Simulation summary

| compound | space group | case | expt. | functional | remark | result |
|---|---|---|---|---|---|---|
| CeYLi4In2 | P4/mmm | - | - | MACE-MPA-0 (machine-learned potential) | - | shear modulus (Hill average) 33.87 GPa; Young's modulus (Hill average) 82.03 GPa; elastic constant C11 94.83 GPa; elastic constant C12 19.22 GPa; elastic constant C13 28.31 GPa; elastic constant C33 84.08 GPa |
| tetragonal Ba2VInAl2S8 | P-42m | with the lattice vectors of Sr2VInAl2S8 | - | PET-OMat-S (machine-learned potential) | - | shear modulus (Hill average) 15.24 GPa; Young's modulus (Hill average) 40.92 GPa; elastic constant C11 71.31 GPa; elastic constant C12 24.95 GPa; elastic constant C13 26.07 GPa; elastic constant C33 97.50 GPa |
| cubic V12PbAs3 | Fm-3 | - | - | PET-MAD-S 1.6 (machine-learned potential) | - | shear modulus (Hill average) 101.0 GPa; Young's modulus (Hill average) 256.6 GPa; elastic constant C11 361.0 GPa; elastic constant C12 99.76 GPa; elastic constant C44 84.90 GPa; Poisson's ratio (Hill average) 0.271 |
| rhombohedral In3GaAsSb3 | R3m | - | - | PBEsol | - | shear modulus (Hill average) 22.77 GPa; Young's modulus (Hill average) 58.81 GPa; elastic constant C11 80.09 GPa; elastic constant C12 32.27 GPa; elastic constant C13 27.24 GPa; elastic constant C33 89.30 GPa |
| Sc6CuTeSe | P-62m | - | - | PET-OMat-S (machine-learned potential) | - | shear modulus (Hill average) 37.04 GPa; Young's modulus (Hill average) 95.07 GPa; highest zone-centre vibration of the computed cell 260.2 cm⁻¹; energy relative to the P-6 order 0.994 meV/atom; Poisson's ratio (Hill average) 0.283; longitudinal speed of sound in a polycrystal 5.091 km/s |
| tetragonal K2CdGeO4 | I-4 | - | - | MACE-MPA-0 (machine-learned potential) | - | shear modulus (Hill average) 15.17 GPa; Young's modulus (Hill average) 41.09 GPa; elastic constant C11 98.62 GPa; elastic constant C12 28.08 GPa; elastic constant C13 42.97 GPa; elastic constant C33 42.09 GPa |
| MgLi2PbS4 | I-42m | - | - | r2SCAN | - | shear modulus (Hill average) 16.45 GPa; Young's modulus (Hill average) 43.29 GPa; elastic constant C11 54.07 GPa; elastic constant C12 38.81 GPa; elastic constant C13 30.93 GPa |
| monoclinic FrRbK2Cl4 | P2/m | - | - | PET-MAD-S 1.6 (machine-learned potential) | - | shear modulus (Hill average) 9.38 GPa; Young's modulus (Hill average) 23.64 GPa; Poisson's ratio (Hill average) 0.261; longitudinal speed of sound in a polycrystal 3.091 km/s; transverse speed of sound in a polycrystal 1.759 km/s; elastic Debye temperature 176.0 K |
| rhombohedral Rh3Co2 | R-3m | - | - | MACE-MPA-0 (machine-learned potential) | - | shear modulus (Hill average) 124.2 GPa; Young's modulus (Hill average) 318.6 GPa; elastic constant C11 447.6 GPa; elastic constant C12 167.4 GPa; elastic constant C13 133.7 GPa; elastic constant C33 434.7 GPa |
| trigonal KCdBiBr6 | P312 | - | - | PBEsol | - | shear modulus (Hill average) 4.86 GPa; Young's modulus (Hill average) 12.95 GPa; elastic constant C11 27.36 GPa; elastic constant C12 15.37 GPa; elastic constant C13 9.10 GPa |
| tetragonal Ni5Pt3 | I-4m2 | - | - | EAM (force field) | - | shear modulus (Hill average) 59.67 GPa; Young's modulus (Hill average) 163.2 GPa; elastic constant C11 251.0 GPa; elastic constant C12 185.6 GPa; elastic constant C13 182.8 GPa; elastic constant C33 248.7 GPa |
| monoclinic Sr4PBr5 | C2/m | - | - | PET-MAD-S 1.6 (machine-learned potential) | - | shear modulus (Hill average) 12.17 GPa; Young's modulus (Hill average) 30.20 GPa; Poisson's ratio (Hill average) 0.241; longitudinal speed of sound in a polycrystal 3.136 km/s; transverse speed of sound in a polycrystal 1.832 km/s; elastic Debye temperature 183.6 K |
| tetragonal HfTi5Ga4 | P4/m | - | - | PET-OMat-S (machine-learned potential) | - | shear modulus (Hill average) 64.76 GPa; Young's modulus (Hill average) 163.7 GPa; elastic constant C11 214.1 GPa; elastic constant C12 54.00 GPa; elastic constant C13 96.78 GPa; elastic constant C33 130.1 GPa |
| cubic SrMoF6 | Fm-3m | - | - | PET-OMat-S (machine-learned potential) | - | shear modulus (Hill average) 17.68 GPa; Young's modulus (Hill average) 47.25 GPa; elastic constant C11 125.5 GPa; elastic constant C12 9.32 GPa; elastic constant C44 5.61 GPa; Poisson's ratio (Hill average) 0.336 |
| monoclinic Ca4Ni4Cd | C2/m | - | - | MACE-MPA-0 (machine-learned potential) | - | shear modulus (Hill average) 23.10 GPa; Young's modulus (Hill average) 59.27 GPa; Poisson's ratio (Hill average) 0.283; longitudinal speed of sound in a polycrystal 4.207 km/s; transverse speed of sound in a polycrystal 2.315 km/s; elastic Debye temperature 275.3 K |
| tetragonal Zn3Mg2S4Se | I-4m2 | - | - | SevenNet-l3i5+D3(BJ) (machine-learned potential) | - | shear modulus (Hill average) 21.72 GPa; Young's modulus (Hill average) 58.86 GPa; elastic constant C11 107.0 GPa; elastic constant C12 37.11 GPa; elastic constant C13 58.30 GPa; elastic constant C33 86.43 GPa |
| RuGaCl6 | R-3 | - | - | HSE06 | - | shear modulus (Hill average) 28.60 GPa; Young's modulus (Hill average) 70.10 GPa; elastic constant C11 69.53 GPa; elastic constant C12 15.94 GPa; elastic constant C13 32.13 GPa; elastic constant C33 96.09 GPa |
| rock salt AgCl | Fm-3m | - | shear modulus = 8.03 GPa (isotropic average of measured elastic constants), Young's modulus = 19.98 GPa (face centered cubic), C11 = 60.1 GPa (NaCl type, single crystal, 298 K), C12 = 36.1 GPa (cubic, single crystal, 298 K), C44 = 6.2 GPa (295 K) | PBEsol | - | shear modulus (Hill average) 7.79 GPa; Young's modulus (Hill average) 22.35 GPa; elastic constant C11 78.02 GPa; elastic constant C12 46.73 GPa; elastic constant C44 4.68 GPa |
| Zr2PdCu | P4/mmm | - | - | PET-OMAD-S (machine-learned potential) | - | shear modulus (Hill average) 18.32 GPa; Young's modulus (Hill average) 52.44 GPa; elastic constant C11 135.8 GPa; elastic constant C12 131.5 GPa; elastic constant C13 121.8 GPa; elastic constant C33 129.2 GPa |
| orthorhombic Pd2InPb3 | Fmm2 | - | - | PET-OMAD-S (machine-learned potential) | - | shear modulus (Hill average) 22.21 GPa; Young's modulus (Hill average) 60.54 GPa; Poisson's ratio (Hill average) 0.363; longitudinal speed of sound in a polycrystal 2.953 km/s; transverse speed of sound in a polycrystal 1.370 km/s; elastic Debye temperature 163.4 K |
| Mn2Fe3Sn3 | Pmmm | - | - | MACE-MPA-0 (machine-learned potential) | - | shear modulus (Hill average) 31.05 GPa; Young's modulus (Hill average) 84.06 GPa; Poisson's ratio (Hill average) 0.354; longitudinal speed of sound in a polycrystal 4.046 km/s; transverse speed of sound in a polycrystal 1.926 km/s; elastic Debye temperature 257.5 K |
| orthorhombic MgZr7 | Immm | - | - | MACE-MPA-0 (machine-learned potential) | - | shear modulus (Hill average) 33.87 GPa; Young's modulus (Hill average) 89.02 GPa; Poisson's ratio (Hill average) 0.314; longitudinal speed of sound in a polycrystal 4.604 km/s; transverse speed of sound in a polycrystal 2.397 km/s; elastic Debye temperature 279.4 K |
| FeRhPdMn | I-4m2 | - | - | PET-OMat-S (machine-learned potential) | doubtful: it relaxed to a cell whose proportions differ from the given one's by over 8% | shear modulus (Hill average) 43.08 GPa; Young's modulus (Hill average) 117.5 GPa; elastic constant C11 209.0 GPa; elastic constant C12 73.79 GPa; elastic constant C13 145.6 GPa; elastic constant C33 168.7 GPa |
| RbInBiH | P3m1 | - | - | rev-vdW-DF2 | - | shear modulus (Hill average) 11.62 GPa; Young's modulus (Hill average) 29.02 GPa; elastic constant C11 49.66 GPa; elastic constant C12 17.76 GPa; elastic constant C13 10.48 GPa; elastic constant C33 19.06 GPa |
| rhombohedral LaLuP2 | R-3m | - | - | MACE-MPA-0 (machine-learned potential) | - | shear modulus (Hill average) 55.46 GPa; Young's modulus (Hill average) 136.2 GPa; elastic constant C11 152.7 GPa; elastic constant C12 43.99 GPa; elastic constant C13 52.49 GPa; elastic constant C33 148.1 GPa |
| Sc2CoIn | P4/mmm | - | - | MACE-MPA-0 (machine-learned potential) | - | shear modulus (Hill average) 37.28 GPa; Young's modulus (Hill average) 97.52 GPa; elastic constant C11 144.8 GPa; elastic constant C12 38.82 GPa; elastic constant C13 74.52 GPa; elastic constant C33 98.09 GPa |
| orthorhombic Hf2Ti2Cd2AlGa | Pmm2 | - | - | SevenNet-0 (machine-learned potential) | - | shear modulus (Hill average) 28.87 GPa; Young's modulus (Hill average) 79.02 GPa; Poisson's ratio (Hill average) 0.369; longitudinal speed of sound in a polycrystal 4.001 km/s; transverse speed of sound in a polycrystal 1.825 km/s; elastic Debye temperature 231.4 K |
| rhombohedral Ga2Al2BAs5 | R3m | - | - | SevenNet-0 (machine-learned potential) | - | shear modulus (Hill average) 29.40 GPa; Young's modulus (Hill average) 76.78 GPa; elastic constant C11 106.0 GPa; elastic constant C12 47.50 GPa; elastic constant C13 40.06 GPa; elastic constant C33 127.0 GPa |
| tetragonal CsNa2AsSe4 | I-42m | with the lattice vectors of CsNa2SbSe4 | - | PET-OMat-S (machine-learned potential) | - | shear modulus (Hill average) 6.32 GPa; Young's modulus (Hill average) 16.30 GPa; elastic constant C11 26.89 GPa; elastic constant C12 11.51 GPa; elastic constant C13 7.48 GPa; elastic constant C33 15.48 GPa |
| trigonal ZnZrF6 | P-31c | - | - | SevenNet-0 (machine-learned potential) | - | shear modulus (Hill average) 25.16 GPa; Young's modulus (Hill average) 57.33 GPa; elastic constant C11 46.37 GPa; elastic constant C12 6.41 GPa; elastic constant C13 16.66 GPa; elastic constant C33 78.96 GPa |
| trigonal Cd5HgS3Se3 | P3m1 | - | - | Stillinger-Weber (force field) | - | shear modulus (Hill average) 32.98 GPa; Young's modulus (Hill average) 83.17 GPa; elastic constant C11 104.5 GPa; elastic constant C12 37.10 GPa; elastic constant C13 32.55 GPa; elastic constant C33 107.9 GPa |
| NbTi4N5 | I4/mmm | - | - | SevenNet-0 (machine-learned potential) | - | shear modulus (Hill average) 119.7 GPa; Young's modulus (Hill average) 316.2 GPa; elastic constant C11 454.5 GPa; elastic constant C12 306.7 GPa; elastic constant C13 127.1 GPa; elastic constant C33 615.7 GPa |